Computed values

Within r2SCAN, perovskite PdLaO₃ (c < a < b setting) is found to have a unit-cell edge length a of 5.907 Å, a b-axis lattice constant of 7.830 Å and a c of 5.624 Å. As measured, it has a = 5.85, b = 7.867, c = 5.59 Å (diffraction, on the paper's own axes).
Within r²SCAN+rVV10, the reaction Si-O + NH3 → Si-NH2 + H-O of one molecule with one Si-O bond in bond-switch-generated a-SiO<sub>2</sub> of normal density (bare site, one Si–O bond (1.63 Å, Si–O–Si angle 133°) chosen for a low-lying TS, with 4 O around the Si to be attacked and 2 Si around the leaving O) (remark: the glass is a bond-switching model) is found to have a Bader effective charge of the Si being attacked of 3.26 e and a Bader charge of the leaving oxygen of -1.63 e.
An O atom (bonded to 1 In, 1 Ga and 1 Zn; 2.86 Å from the defect) at interstitial H (charge -1; as H on metal; nearest metals Zn at 1.7 Å, Zn at 1.8 Å, In at 3.1 Å, In at 3.4 Å and Zn at 3.7 Å) in low-density amorphous InGaZnO<sub>4</sub> (5.24 g/cm³) was studied in LAK on r²SCAN geometries (remark: such values missed their lab check; a learned potential made the glass; the structure isn't a minimum in HSE06; usually not the lowest form at this charge; includes a lasting rearrangement of the glass), where its ¹⁷O quadrupolar coupling constant C_Q equals 4.04 MHz.
An O atom (bonded to 4 In; 2.89 Å from the defect) at interstitial H (charge -1; as a hydroxyl; nearest metals In at 2.6 Å, Ga at 2.7 Å, In at 2.7 Å, In at 2.7 Å and In at 2.8 Å) in non-crystalline In–Ga–Zn oxide with [In]:[Ga]:[Zn] = 10:1:1 was studied in LAK on r²SCAN geometries (remark: such values missed their lab check; a learned potential made the glass; it may ionize in a larger cell; metals trap two of the electrons, and in HSE06 such forms are almost never as stable as charge +1; the sign means little, as η is near 1), where its ¹⁷O quadrupolar coupling constant C_Q equals -2.13 MHz.
an O vacancy with added 2 H near the interface of amorphous Al2O3 on amorphous InGaZn4O7 (0.2 Å into the amorphous InGaZn4O7 from interface 2) was studied in r2SCAN (remark: one site in one model; a lower structure may be missing; the passivant doesn't stay bonded at the defect; includes a wider rearrangement of the stack; not checked against measurements), where its energy change on passivation, atoms exchanged with H<sub>2</sub> molecules, Fermi level at midgap of amorphous InGaZn<sub>4</sub>O<sub>7</sub> (negative if exothermic) equals -2.51 eV.
the splitting of surface-bound CCHCHC into 2 surface-bound CHC fragments on silicon-terminated NbSi<sub>2</sub>(10-12) was studied in rev-vdW-DF2, where its C–C distance at the transition state (breaking bond) equals 2.24 Å, its rigid-slab imaginary frequency at the first-order saddle point, given as a positive number equals 205 cm-1, its q<sub>ads</sub>(TS), net Bader charge equals -4.07 e and its ZPVE correction to the forward barrier height equals -0.13 eV.
L12 ScPt3 [Pm-3m] (r2SCAN structure) was studied in r²SCAN + spin-orbit coupling, where its ρ₀λ figure of merit in the constant-mean-free-path approximation equals 10.7 ×10⁻¹⁶ Ω m².
gaseous CHF=CF (name: 1,2-difluorovinyl radical) was studied in ωB97M-V//ωB97X-D3(BJ), where its anion energy change on optimisation from the neutral molecule's geometry equals -0.71 eV.
Within binary-encounter-Bethe (BEB) theory on Hartree-Fock orbitals with an ωB97M-V threshold, gaseous GaMe2(NHtBu) (name: (tert-butylamido)dimethylgallium) (remark: not checked against measurements) is found to have a peak value of the total electron ionisation cross-section Q<sub>ion</sub> of 21.8 Å² and an electron kinetic energy at the ionisation cross-section peak (E<sub>peak</sub>) of 76 eV.
Within PBEsol, the band of the symmetric N-H stretch of hydrogen-bonded NH2 bonded to two Si (one mode per cell) at the reacting site after the step N-MoF5* + NH3 → N-MoF4(NH2)* + HF (earlier: MoF6 binds at N-H and loses F as HF; one surface proton had also moved) on β-Si<sub>3</sub>N<sub>4</sub>(0001) (NH<sub>2</sub>: 6.0 nm⁻², NH: 6.0 nm⁻²) (1.5 nm² supercell) (remark: not checked against measurements; the product may have lower forms) is found to have an IR intensity per cell with the field normal to the surface of 8.9 km/mol.
Ge-doped monoclinic ZrO<sub>2</sub> (P21/c) with 12.5% of the cations substituted and the dopants clustered on neighboring sites (Zr<sub>28</sub>Ge<sub>4</sub>O<sub>64</sub> supercell, cell shape and volume relaxed to zero stress) was studied in r²SCAN+rVV10 (remark: the monoclinic phase is strongly distorted), where its monoclinic β angle equals 97.9 degrees and its volume per cation equals 34.43 Å3.
An O atom (neighbours Zn at 1.99 Å (which has 4 O), Zn at 2.16 Å (5 O), In at 2.21 Å (5 O), In at 2.22 Å (6 O); 2.57 Å from the defect) with the most spin in its sphere at interstitial H (charge 0; as H on metal; nearest metals Zn at 1.7 Å, Zn at 1.7 Å, Zn at 3.3 Å, Ga at 3.4 Å and In at 3.5 Å) in non-crystalline In–Ga–Zn oxide with [In]:[Ga]:[Zn] = 1:1:4 was studied in LAK on r²SCAN geometries (remark: a learned potential made the glass; the structure isn't a minimum in HSE06; this form is never the stable one in HSE06), where its contact hyperfine parameter for O-17 equals -31.0 MHz, its smallest-magnitude ¹⁷O A-tensor principal component equals -3.0 MHz, its principal ¹⁷O HFCC (middle in magnitude) equals -3.0 MHz and its largest-magnitude principal value of the ¹⁷O hyperfine tensor equals -88.0 MHz.
The reaction Si-N + NH3 → Si-NH2 + H-N of one molecule with one Si-N bond in amorphous SiOCN with 11% H (modelled as Si40O40N18C10H14) (lowest found in a search over such bonds) was studied in PBE0-D3(BJ) on r²SCAN+rVV10 geometries (remark: barely checked against measurements; the glass is a bond-switching model; probably about 0.2 eV too low, to judge by coupled cluster on molecules), where its saddle-point energy (isolated molecule + pristine glass taken as zero) equals 0.31 eV.
AlMe2(OiPr) adsorbed on bare bixbyite Y2O3(111) (coverage 0.52 per nm², intact) was studied in r²SCAN+rVV10, where its shortest bond from adsorbate C to surface Y equals 2.81 Å, its shortest bond from adsorbate O to surface Y equals 2.38 Å, its shortest bond from adsorbate Al to surface O equals 1.78 Å, its largest adsorption-induced change in Al-O bond length equals 0.129 Å, its largest adsorption-induced change in Al-C bond length equals 0.086 Å and its largest adsorption-induced change in C-H bond length equals 0.013 Å.
Within HSE06, the germanium–vacancy pair (Ge<sub>Si</sub>–v<sub>Si</sub>) in Si (ground-state structure at each charge state q) (remark: the spin is unsure) is found to have an ε(0/1−) − E<sub>v</sub> of 0.83 eV, a ∂(ε(0/-1) − E<sub>VBM</sub>)/∂P of 12 meV/GPa and a pressure coefficient of E<sub>C</sub> − ε(0/-1) of -29 meV/GPa.
An aluminum vacancy defect (v<sub>Al</sub>) in Zr<sub>4</sub>Al<sub>3</sub> [P6/mmm, no. 191] was studied in r2SCAN, where its relaxation volume V<sub>rel</sub> calculated with a supercell of 112 lattice sites equals -3.1 Å3.
Within r2SCAN, Mo_Ti in a-Ti<sub>47</sub>N<sub>33</sub>O<sub>20</sub> (unweighted average over sites) (remark: a learned potential made the glass) is found to have an electrons lost by Mo according to Bader charge analysis of 1.16 e, a V<sub>B</sub>(Mo) of 13.3 Å3, a m_Mo of 0.0 Bohr magnetons and a d<sub>min</sub>(Mo–X), X = any neighbouring atom of 2.06 Å.
An In atom (bonded to 6 O; 3.68 Å from the defect) at interstitial H (charge -1; as H on metal; nearest metals Zn at 1.6 Å, Zn at 1.7 Å, In at 2.9 Å, In at 3.1 Å and Zn at 3.3 Å) in non-crystalline In–Ga–Zn oxide with [In]:[Ga]:[Zn] = 2:1:3 was studied in LAK on r²SCAN geometries (remark: such values missed their lab check, which had only other elements; a learned potential made the glass; usually not the lowest form at this charge; the sign means little, as η is near 1), where its indium-115 quadrupolar coupling C_Q equals -161 MHz.
Within B2GP-PLYP-D3(BJ)//ωB97X-D3(BJ), the gas-phase ion-pair formation e⁻ + AlH(AsH3) → Al(AsH3)⁺ + H⁻ + e⁻ (remark: not checked against measurements; the neutral has a lower form) is found to have a thermochemical onset at 0 K of 7.74 eV.
Within PBE0-D3(BJ), gaseous YCl is found to have an Y-L bond length (L bound through Cl) of 2.382 Å, an IAO atomic charge at the Y centre of 0.37 e and a QTAIM charge on the central Y of 0.73 e.
Pca2₁ ZrO<sub>2</sub> with 6.25% Te on the cation sites (σ = 0, single SQS configuration, Zr<sub>30</sub>Te<sub>2</sub>O<sub>64</sub>) was studied in PBEsol (remark: not checked against measurements), where its B<sub>VRH</sub> equals 200 GPa and its shear modulus (Voigt–Reuss–Hill average) equals 99 GPa.
Within r2SCAN, an O atom (neighbours Ga at 1.90 Å (which has 5 O), Ga at 1.91 Å (3 O), Zn at 1.95 Å (4 O); 2.38 Å from the defect) at an O vacancy holding one H (charge -1; as H on metal; the missing O was bonded to 2 Ga and 1 Zn; nearest metals Ga at 1.4 Å, Zn at 1.5 Å, Ga at 2.1 Å, Zn at 3.1 Å and Ga at 3.3 Å) in gallium zinc oxide (amorphous, 2 Ga per 1 Zn) (remark: such values missed their lab check; a learned potential made the glass; metals trap two of the electrons, and in HSE06 such forms are almost never as stable as charge +1) is found to have a ¹⁷O quadrupolar coupling constant C_Q of 6.11 MHz and a quadrupolar asymmetry parameter η<sub>Q</sub> of 0.10.
Sn replacing P at the coherent twin interface with (111) twin plane in InP [F-43m, no. 216] (twinned by rotation, not reflection, net charge -1) was studied in PBEsol on rescaled r²SCAN geometries (VASP) (remark: not checked against measurements; uncertain by about 0.005 eV from the potential step across the fault), where its dopant segregation energy at the site closest to the fault plane, taken from the side of the polar fault with the lower dopant energy, negative values meaning segregation is favored equals 0.011 eV and its dopant segregation energy at the most favorable site near the fault, taken from the side of the polar fault with the lower dopant energy, negative values meaning segregation is favored equals 0.006 eV.
Within PBEsol, a rutile TiO<sub>2</sub> supercell (16 formula units) containing 1 interstitial H plus 1 N substituting for O (lowest-energy configuration found, relaxed to zero stress, space group Cm) (remark: not checked against measurements; the rutile cell can't hold a distortion that may lower it) is found to have a softest optical mode frequency at Γ (49 atoms per cell, LO-TO splitting not included) of 57 cm-1 and a highest long-wavelength optical phonon frequency (49-atom cell, no longitudinal-transverse splitting) of 3154 cm-1.
the gas-phase dissociative electron attachment e⁻ + GeHF2 → GeF2⁻ + H was studied in r²SCAN-D4//ωB97X-D3(BJ) (remark: not checked against measurements), where its thermochemical onset at 0 K equals 0.29 eV.
Within r²SCAN+rVV10, a free-standing (110) film of 9 cation layers cut from rock salt (Fm-3m) ZnO (bare) (remark: not checked against measurements; the k-mesh can miss a band edge) is found to have a VBM depth below the mean vacuum level of the two faces of 5.24 eV, an average electron affinity (EA) of the top and bottom surfaces of 4.76 eV and a calculated VBM–CBM gap (counting any surface states) of 0.49 eV.
Within transition-state theory on RPBE with PBEsol's prefactor, a single Cu adatom on a pseudomorphic Co bilayer on Cu(111) (remark: not checked against measurements; the added element's arrangement is assumed; only a scale, as the barrier is under 3 kT) is found to have a jump rate per path along the easiest diffusion direction at 25 °C of 1e+11 s⁻¹, a jump rate per path along the easiest diffusion direction at 100 °C of 1.9e+11 s⁻¹, a jump rate per path along the easiest diffusion direction at 250 °C of 3.7e+11 s⁻¹ and a jump rate per path along the easiest diffusion direction at 400 °C of 5.4e+11 s⁻¹.
Within ωB97M-V//ωB97X-D3(BJ), the gas-phase dissociation Nb(NtBu)Br2⁺ → Nb(NtBu)Br⁺ + Br (remark: not checked against measurements) is found to have a fragmentation energy at 0 K of 3.43 eV.
perovskite NaTaO3 ((001) film at -2% biaxial strain, space group Pnma, pseudocubic axes a ≤ b) was studied in r²SCAN+rVV10 (remark: not checked against measurements; from finite fields, so perhaps 2-3% low), where its ε<sub>∞</sub> along a equals 4.73, its ε<sub>∞</sub> (E ∥ b) equals 4.73 and its ε<sub>∞</sub> (E ∥ c) equals 4.74.
Within RPBE, a supported Pt_3 cluster on bare WC(0001), W-terminated (non-reacted adsorption configuration) (remark: the same calculation in r2SCAN+rVV10 missed its lab check) is found to have an energy of the heaped or upright form less the flat-lying form of 2.17 eV.
A C atom (bonded to 3 C and Ru; one of 3 alike) of intact adsorbed (2,4-dimethylpentadienyl)(ethylcyclopentadienyl)ruthenium on OH-terminated m-HfO<sub>2</sub>(-111) (terminal OH: 2.3 nm⁻², bridging OH: 2.3 nm⁻²) (coverage = 0.76/nm2) was studied in r²SCAN on r²SCAN+rVV10 geometries, where its initial-state Bader charge of C (no core hole) equals -0.10 e, its Bader atomic charge q(C) in the core-hole final state, hole charge counted equals -1.19 e, its change in adsorbate Bader electron population from the ground state to the core-hole state (overestimates electron transfer) equals 0.09 and its spread of initial-state C 1s binding-energy shifts over like sites (maximum minus minimum) equals 0.18 eV.
the gas-phase dissociation Pd(allyl)(OH) → Pd(OH) + allyl was studied in ωB97M-V//ωB97X-D3(BJ) (remark: not checked against measurements; unsure, as CCSD(T) disagrees), where its BDE at 0 K equals 2.51 eV.